Computed values

Formula, Symmetry, System, experiment, Method, Remark, Result
Ta4WCr, P4/mmm, "(110) surface, 9.0 Å film", -, DFT (PBEsol), -, surface energy per unit area 2.8 J/m²
cubic polonium(IV) oxide, Fm-3m, -, volume 15.33 Å³/atom (diffraction), DFT (PBEsol), -, atomic volume 13 Å³/atom
monoclinic ordered AgInSe0.5Te1.5, C2, -, -, MS0, doubtful: the gap is so narrow that the bands may be inverted, electron effective mass m* 0.03 m_e
tetragonal HfPt9Sn2, P4/mmm, "neutral platinum vacancy defect (Vac_Pt) (site 2 of 4), vs. pure elements, 24 atoms/cell", -, mBEEF, doubtful: it includes the strain energy of another functional's geometry, E_form 0.6 eV